compound  space group  system  experiment  functional  theoretical E<sub>g</sub> [eV]
Ti<sub>4</sub>In<sub>2</sub>CO  P-3m1  -1.5% biaxial strain parallel to (0001), zero out-of-plane strain  -  PBEsol+U  0.00
CsLaS2  R-3m  +4.5% shear strain between [0001] and [1-100]  -  HSE06@PBE  3.40
rock salt barium monoxide  Fm-3m  at 4 GPa  BaO (Fm-3m) at ambient pressure: band gap = 3.8 eV  r²SCAN  2.22
ordered Zr<sub>0.5</sub>Ti<sub>0.5</sub>O<sub>2</sub>  C2/m  +1.5% biaxial strain parallel to (010), zero out-of-plane strain  unstrained Zr0.5Ti0.5O2 (alloy, Pbcn): band gap = 3.65 eV (diffuse reflectance at room temperature)  r²SCAN  3.73
Hf4ZrN5  Immm  -  -  LDA  0.00
rock salt lead(II) telluride  -  -  band gap = 0.3 eV (rock-salt)  B3LYP  1.77
Ba<sub>2</sub>PdHgO<sub>4</sub>  P4/mmm  -  -  LDA  0.00
ordered ZnS<sub>0.25</sub>Se<sub>0.5</sub>Te<sub>0.25</sub>  Fmm2  -  -  HSE06@PBE  2.13
TaPI  P-6m2  P-6m2 site ordering, fraction of unlike pairs = 35%  -  LDA  0.00
thallium antimony telluride  P4/mmm  -  -  LDA  0.00
Ga4TeSeS2  -  sheet  -  B3LYP+D3(BJ)-ATM  2.57
Zr2SnPtS8  -  sheet  -  GGA-PBE  0.95
ZrGeSi2O8  P3m1  -  -  r²SCAN  4.78
4H-silicon carbide  -  (0001)-plane biaxial strain: -0.5%  unstrained SiC (4H, P63mc): band gap = 3.3 eV (approximate)  HSE06@PBE  3.15
ordered WS<sub>0.5</sub>Se<sub>0.5</sub>Te  P3m1  (0001)-plane biaxial strain: -1.5%  -  GW (G0W0 from PBE)  1.00
orthorhombic MgSiN2  Pna21  -  band gap = 5.6 eV (X-ray emission and absorption)  HSE06@PBE  5.35
ordered Mo<sub>0.5</sub>W<sub>0.5</sub>Te<sub>2</sub>  C2/m  -  -  LDA  0.75
Co<sub>2</sub>PdNiGe<sub>4</sub>  Pm  in the Pt<sub>2</sub>PdNiGe<sub>4</sub> lattice  -  vdW-DF-cx  0.00
alpha-germanium(IV) nitride  -  at 4 GPa  -  PBE+D3(BJ)  2.57
ordered AlP<sub>0.5</sub>As<sub>0.5</sub>  R3m  +1% uniaxial strain parallel to [0001]  -  HSE06@PBE  2.02
2H-Si<sub>0.5</sub>Ge<sub>0.5</sub>  -  -  Si0.5Ge0.5 (alloy, amorphous): optical gap = 1.43 eV (film, hydrogenated a-Si,Ge:H, about 50 at.% Ge, magnetron sputtered, Tauc plot)  WC  0.33
ZrTi2GeO8  P2  +3% uniaxial strain along [010]  -  HSE06  4.17
Hf3ZrC4  R-3m  -0.75% uniaxial strain along [0001]  -  AM05  0.00
ordered PbS<sub>0.6</sub>Te<sub>0.4</sub>  I-4m2  -  -  HSE06  1.08
ordered Mg<sub>0.375</sub>Zn<sub>0.625</sub>O  P3m1  under +1.5% shear between [11-20] and [0001]  -  GGA-PBE  1.29
diamond-cubic germanium  Fd-3m  -  -  PBE0  0.71
Bi3SbSe6  -  sheet  -  LDA  0.65
titanium dichloride  P-3m1  -  -  r²SCAN+rVV10  0.00
ordered Zr<sub>0.5</sub>Hf<sub>0.5</sub>O<sub>2</sub>  I-4m2  in the ZrTiO<sub>4</sub> lattice  -  LDA  4.14
SnWS<sub>4</sub>  P2/m  at 4 GPa  -  vdW-DF-C09  0.00
ordered SrBiO<sub>2</sub>Br<sub>0.5</sub>Cl<sub>0.5</sub>  Amm2  (001)-plane biaxial strain: -2.25%  -  HSE06@PBE  4.39
tetragonal strontium dicarbide  -  -1.5% uniaxial strain parallel to [110]  -  r²SCAN  1.96